Formula  Space group  System  Method  Remark  Result  experiment
trigonal MgSrLi2AsPO8  P3  -  DFT-PBEsol  doubtful  harmonic mean of the directional hole effective masses 5.686 m_0  -
orthorhombic Ga3P2As  Imm2  uniaxial strain ∥ [001]: +2.4%, transverse dimensions constant  DFT (r2SCAN)  -  harmonic mean of the directional hole effective masses 0.180 m_0; strain-induced change in total energy 4.945 meV atom⁻¹; tension-positive uniaxial stress 3.144 GPa  -
orthorhombic SnPbTl2ICl5  Pmmm  -  DFT (LDA)  -  harmonic mean of the directional hole effective masses 0.121 m_0  -
tetragonal NbLuO4  P-4m2  -  DFT-PBEsol  -  harmonic mean of the directional hole effective masses 1.348 m_0  -
monoclinic Zn2Mg5O7  C2/m  biaxial ε_∥ = +1.5%, (100) plane  DFT-PBEsol  doubtful  harmonic mean of the directional hole effective masses 1.396 m_0  -
layered MnLi2O3  C2/m  -  WC  -  harmonic mean of the directional hole effective masses 3.221 m_0; maximum site-projected spin moment 2.316 Bohr magnetons  ordered moment = 2.29 μB (monoclinic layered honeycomb, single crystal, for Mn, 10 K, single-crystal neutron diffraction)
cubic Si3N4  -  biaxial ε_∥ = -1.5%, (001) plane  DFT (r2SCAN)  doubtful  harmonic mean of the directional hole effective masses 0.756 m_0  -
monoclinic Na4K4SiGe3As8  C2  biaxial ε_∥ = -3.6%, (001) plane  PBEsol+D3  doubtful  harmonic mean of the directional hole effective masses 1.152 m_0  -
orthorhombic In2ClI  Amm2  biaxial ε_∥ = +1.2%, (001) plane  GLLB-SC  -  harmonic mean of the directional hole effective masses 0.344 m_0  -
orthorhombic HInO2  Pmn21  -  DFT-PBEsol  -  harmonic mean of the directional hole effective masses 0.981 m_0  -
monoclinic AlIn2As3  Pm  uniaxial [100] strain of -2.4%  DFT-PBEsol  doubtful: the gap is so narrow that the bands may be inverted  harmonic mean of the directional hole effective masses 0.072 m_0  -
orthorhombic SnZrPb2O6  Pmm2  biaxial ε_∥ = +1%, (001) plane  DFT-PBE  -  harmonic mean of the directional hole effective masses 0.705 m_0; strain-induced change in total energy 1.905 meV atom⁻¹; direction-averaged in-plane stress σ_ip (positive for tension) 2.211 GPa  -
monoclinic GeSiO4  Cc  biaxial ε_∥ = +1.6%, (001) plane  DFT-PBE  doubtful  harmonic mean of the directional hole effective masses 3.485 m_0  -
triclinic Sn3SeO6  P-1  (001) in-plane biaxial strain of +1.6%, no out-of-plane cell relaxation  DFT (LDA)  doubtful  harmonic mean of the directional hole effective masses 2.361 m_0  -
orthorhombic TaBiBa2O6  Amm2  starting from the Amm2 structure  DFT (LDA)  doubtful  harmonic mean of the directional hole effective masses 0.195 m_0  -
In2GeSiO7  Cm  -0.75% uniaxial strain along [100]  DFT-PBEsol  doubtful  harmonic mean of the directional hole effective masses 2.148 m_0  -
orthorhombic NbBiO4  Cmmm  -  DFT-PBEsol  -  harmonic mean of the directional hole effective masses 0.355 m_0  -
monoclinic Li2NaF3  P21/m  -  PW91  doubtful  harmonic mean of the directional hole effective masses 3.253 m_0  -
monoclinic LaMg4NaAs4  P2/m  -  PBEsol+D3(BJ)  -  harmonic mean of the directional hole effective masses 0.270 m_0  -
trigonal AlGa3N4  P3m1  (0001) in-plane biaxial strain of +1%, no out-of-plane cell relaxation  GLLB-SC  -  harmonic mean of the directional hole effective masses 0.526 m_0  -
monoclinic CuC5N3H4S  P21  -  optB88-vdW  -  harmonic mean of the directional hole effective masses 1.264 m_0  -
monoclinic NbTaAl2O8  Cm  biaxial ε_∥ = -1%, (001) plane  DFT-PBE  doubtful  harmonic mean of the directional hole effective masses 1.341 m_0  -
rhombohedral GaInS2  R3m  biaxial ε_∥ = -2%, (0001) plane  r2SCAN+D4  -  harmonic mean of the directional hole effective masses 0.399 m_0  -
orthorhombic HgCd4Te5  Imm2  uniaxial [100] strain of +1.5%  DFT (r2SCAN)  -  harmonic mean of the directional hole effective masses 0.179 m_0; strain-induced change in total energy 0.883 meV atom⁻¹; tension-positive uniaxial stress 0.582 GPa  -
PbBr2  -  sheet  DFT-PBEsol  doubtful  harmonic mean of the directional hole effective masses 2.400 m_0  -
monoclinic Al6N5P  Cm  -  DFT-PBE  doubtful  harmonic mean of the directional hole effective masses 0.414 m_0  -
cubic ZrO2  -  -  r2SCAN+rVV10  -  harmonic mean of the directional hole effective masses 0.699 m_0  -
trigonal MgPbLi2P2O8  P-3  uniaxial [11-20] strain of +0.8%  DFT-PBE  doubtful  harmonic mean of the directional hole effective masses 4.310 m_0  -
trigonal Zn3HgS4  P3m1  shear strain of +2.25% between the [1-100] and [11-20] directions  WC  -  harmonic mean of the directional hole effective masses 0.505 m_0  -
InGaAl2O6  Cm  +1.5% biaxial strain in the (010) plane  DFT-PBEsol  -  harmonic mean of the directional hole effective masses 2.801 m_0; strain-induced change in total energy 4.742 meV atom⁻¹; direction-averaged in-plane stress σ_ip (positive for tension) 4.924 GPa  -
cubic NbTaRb2O6  Fm-3m  -  revTPSS  doubtful  harmonic mean of the directional hole effective masses 1.412 m_0  -
M'-TaYO4  -  biaxial ε_∥ = -1%, (010) plane  DFT-PBEsol  -  harmonic mean of the directional hole effective masses 2.041 m_0  -